Simulation summary

Calculations on GaBNP (P3m1, no. 156) (+3.6% biaxial strain in the (0001) plane, other dimensions held) with TPSS yield a theoretical energy band gap of 0.25 eV.

With PET-MAD-S 1.6 (machine-learned potential), we obtain for GeSiC₂ (R3m, no. 160) (+1.6% biaxial strain in the (0001) plane) an E_strained − E_unstrained of 7.967 meV atom⁻¹ and a mean biaxial stress (tension positive) of 6.747 GPa.

As measured, unstrained KTaO3 (cubic perovskite, Pm-3m) has a highest zone-centre phonon of 838 cm⁻¹ (232 K, infrared reflectance). With GGA-PBEsol, we obtain for perovskite KTaO₃ (+2% biaxial strain in the (001) plane) (remark: without LO-TO splitting) a highest-frequency Γ mode without LO–TO splitting of 535 1/cm.

Calculations on Pt₂CuAl (P4/mmm, no. 123) with r²SCAN yield a mean atomic volume of 13.8 A^3/atom.

With PBE+D3, we obtain for K4ZnAsP (R3m) a formation enthalpy of -0.47 eV/atom.

With LAK, we obtain for MgSe₂ (Pa3̄, no. 205) (on the lattice of MgTe2) a theoretical energy band gap of 1.99 eV.

Calculations on HfTaC₂ (P4/nmm, no. 129) with r²SCAN (remark: without LO-TO splitting) yield a highest-frequency Γ mode without LO–TO splitting of 618 1/cm.

Calculations on HfWCN (P3m1, no. 156) with GGA-PBEsol yield a formation enthalpy of -0.70 eV/atom.

Experimentally, LaScO3 (Pnma) has a band gap of 6.0 eV (onset of optical conductivity). Calculations on LaScO3 (P-6m2) with B3LYP yield a theoretical energy band gap of 3.30 eV.

Experiment gives unstrained SiC (3C, F-43m) an electron mass of 0.32 m_e (conductivity). With LDA, we obtain for β-SiC (-1% uniaxial strain along [110]) an average electron effective mass of 0.28 m_e.

Calculations on bct In with PBEsol+SOC yield a density of states within about 0.2 eV of the Fermi energy of 0.434 states/eV per atom and a mean magnitude of the group velocity on the Fermi surface of 15.04 10⁵ m/s.

With PBE+rVV10L, we obtain for GeP3 (R-3m) (on the lattice of SnP3) a density of states within about 0.2 eV of the Fermi energy of 0.260 states/eV per atom.

With optB88-vdW, we obtain for HgF₂ (Fm3̄m, no. 225) a Hill shear modulus of 12.06 GPa, a Hill Young's modulus EH of 34.64 GPa, a C11 of 136.1 GPa, a C12 of 66.63 GPa and a C44 of 4.81 GPa.

With HSE, we obtain for InAlSb2 (P-4m2) (-0.75% biaxial strain in the (001) plane) a theoretical Eg^dir of 1.332 eV.

Calculations on D022 VAl₃ (-1.6% uniaxial strain along [110]) with r²SCAN yield a mean atomic volume of 14.3 A^3/atom.

With HSE06@PBE, we obtain for GaBP₂ (P3m1, no. 156) (+3% biaxial strain in the (0001) plane, other dimensions held) a theoretical energy band gap of 1.29 eV.